DFT-HSE06 run on ordered Mg₀.₅Hg₀.₅Se (P4̄m2) (remark: without LO-TO splitting) finished: highest Γ-point phonon frequency = 276 1/cm
MACE-MPA-0 (machine-learned potential) run on BAl₄As₅ (I4̄) (remark: without LO-TO splitting) finished: highest Γ-point phonon frequency = 426 1/cm
DFT-PBEsol run on Ba₂ZrPbO₆ (Fm3̄m), uniaxially strained by -0.5% along [111] (remark: without LO-TO splitting) finished: highest Γ-point phonon frequency = 749 1/cm
DFT-r2SCAN run on A15 Ti₃Pd (remark: without LO-TO splitting) finished: highest Γ-point phonon frequency = 292 1/cm
DFT-PBEsol run on LiHfIrGe (F4̄3m) (remark: without LO-TO splitting) finished: highest Γ-point phonon frequency = 398 1/cm
DFT-r2SCAN run on Cu₃S₂Se (R3m) (remark: without LO-TO splitting) finished: highest Γ-point phonon frequency = 322 1/cm
PET-OMAD-S (machine-learned potential) run on AuAgCu₂ (P4/mmm) (remark: without LO-TO splitting) finished: highest Γ-point phonon frequency = 207 1/cm
DFT-r2SCAN run on Sc2GaAlN4 (P4/mmm), at 1.5 GPa (remark: without LO-TO splitting) finished: highest Γ-point phonon frequency = 758 1/cm
DFT-PBEsol run on ordered Sn₀.₂₅Si₀.₇₅ (Imm2), uniaxially strained by +0.8% along [001] (remark: without LO-TO splitting) finished: highest Γ-point phonon frequency = 459 1/cm
DFT-r2SCAN run on Mg₂Ge₂PBi₃ (C2), under +4.5% shear between [001] and [010] (remark: without LO-TO splitting) finished: highest Γ-point phonon frequency = 348 1/cm
DFT-r2SCAN run on Mg₆TiO₈ (Fm3̄m) (remark: without LO-TO splitting) finished: highest Γ-point phonon frequency = 671 1/cm
DFT-PBEsol run on Fr₂AuCl₅ (P4/mmm) (remark: without LO-TO splitting) finished: highest Γ-point phonon frequency = 279 1/cm
MACE-MPA-0 (machine-learned potential) run on ordered Hg₀.₈Mg₀.₂S (R3̄m) (remark: without LO-TO splitting) finished: highest Γ-point phonon frequency = 237 1/cm
DFT-HSE06 run on CoPt₃ (Pm3̄m), (001)-plane biaxial strain: +3%, cell clamped out of plane (remark: without LO-TO splitting) finished: highest Γ-point phonon frequency = 178 1/cm
DFT-PBEsol run on Nb₂W₃C₂N₃ (P3m1) (remark: without LO-TO splitting) finished: highest Γ-point phonon frequency = 712 1/cm
DFT-PBEsol run on hawleyite (cadmium sulfide) (remark: without LO-TO splitting) finished: highest Γ-point phonon frequency = 235 1/cm; vs expt.: CdS (F-43m): highest zone-centre phonon = 246 cm⁻¹ (film, 4.1 nm, 100 K, in situ resonant Raman)
PET-OMat-S (machine-learned potential) run on Zn₂Cd₂Se₃Te (Pm) (remark: without LO-TO splitting) finished: highest Γ-point phonon frequency = 190 1/cm
DFT-r2SCAN run on Y₂Ru₂Zn (Immm) (remark: without LO-TO splitting) finished: highest Γ-point phonon frequency = 210 1/cm
HISS run on PtAu5 (Cmmm), -3.6% biaxial strain in the (100) plane (remark: without LO-TO splitting) finished: highest Γ-point phonon frequency = 170 1/cm
GFN1-xTB (tight binding) run on Ga₄Al₄P₃As₅ (Cm) (remark: without LO-TO splitting) finished: highest Γ-point phonon frequency = 394 1/cm
SevenNet-l3i5 (machine-learned potential) run on nickel monoaluminide (P2₁3) (remark: without LO-TO splitting) finished: highest Γ-point phonon frequency = 376 1/cm
SevenNet-0 (machine-learned potential) run on YScAl₂N₄ (R3m) (remark: without LO-TO splitting) finished: highest Γ-point phonon frequency = 669 1/cm
DFT-PBEsol run on Cu₂CdSiS₂Te₂ (C2), uniaxially strained by +2% along [001] (remark: without LO-TO splitting) finished: highest Γ-point phonon frequency = 456 1/cm
HISS run on TiMoN (P4/nmm) (remark: without LO-TO splitting) finished: highest Γ-point phonon frequency = 659 1/cm